Simulation summary

Pt3Rh3IrFe2 (Cm) (+1% biaxial strain in the (010) plane) was studied in DFT (PBEsol) (remark: not the ground state), where its volume equals 13.8 Å³ per atom.

Within HSE06 hybrid DFT, rock-salt gallium telluride is found to have a volume of 25.1 Å³ per atom. Experiment gives GaTe (C2/m) a volume of 29.94 Å³/atom (diffraction).

Within DFT (PBEsol), Co2IrTa (Amm2) is found to have a volume of 12.7 Å³ per atom.

Within EAM (force field), Co6Mo7 (R-3m) (+3% uniaxial strain along [1-100]) is found to have a volume of 14.3 Å³ per atom.

Within DFT (PBEsol), NiNb7 (Im-3m) is found to have a volume of 16.6 Å³ per atom.

Ni4YB (P6/mmm) (at 10 GPa) was studied in r2SCAN meta-GGA, where its volume equals 11.6 Å³ per atom.

BiScS3 (P-1) was studied in r2SCAN meta-GGA, where its volume equals 25.1 Å³ per atom.

CuW2Ta2 (I4/mmm) was studied in HSE06 hybrid DFT, where its volume equals 16.0 Å³ per atom.

N-niobium pentoxide (C2/m) was studied in HSE06 hybrid DFT, where its volume equals 14.0 Å³ per atom. In the lab, Nb2O5 (C2/c) shows a volume of 11.91 Å³/atom (diffraction).

Ca2PdGa3Al4 (P-4m2) was studied in vdW-DF3-opt1, where its volume equals 19.1 Å³ per atom.

AgPt4U (F-43m) was studied in rVV10, where its volume equals 18.4 Å³ per atom.

Within PET-MAD-S 1.6 (machine-learned potential), Ag2BaSiO3Se (Cmm2) (-1% biaxial strain in the (100) plane) is found to have a volume of 17.6 Å³ per atom.

Within DFT (PBEsol), MgAg2SnTe4 (Fmm2) is found to have a volume of 32.7 Å³ per atom.

Within PET-OMat-S (machine-learned potential), Ga4NP2As (Cm) (-3% uniaxial strain along [001]) is found to have a volume of 18.6 Å³ per atom.

InGe2 (I4/mmm) was studied in vdW-DF3-opt1, where its volume equals 21.6 Å³ per atom.

orthorhombic zinc tin nitride (Pna2_1) was studied in rev-vdW-DF2, where its volume equals 13.7 Å³ per atom.